Calculations on rutile HfO$_2$ ((001)-plane biaxial strain: -1.5%) with HSE06@PBE yield a calculated smallest direct gap of 5.808 eV. Measurements on unstrained HfO2 (monoclinic, P21/c) find a smallest direct gap of 5.61 eV (powder, 300 K, diffuse reflectance).
Calculations on trigonal Cd$_5$MgSe$_3$Te$_3$ (space group P3m1) (+0.5% strain applied along the [0001] axis) with HSE06@PBE yield a calculated smallest direct gap of 1.020 eV.
Calculations on Li4NH (space group I41/a) (-1% biaxial strain in the (100) plane) with PBE0@PBE yield a calculated smallest direct gap of 4.115 eV.
With PBEsol, we obtain for tetragonal SnPb$_4$Te$_5$ (space group I4/mmm) a calculated smallest direct gap of 0.365 eV. When Pb0.8Sn0.2Te (alloy, Fm-3m) is measured, the band gap is 0.21 eV (300 K, p-type, near-surface region, from extrapolation of capacitance curve, electrolyte capacitance-voltage).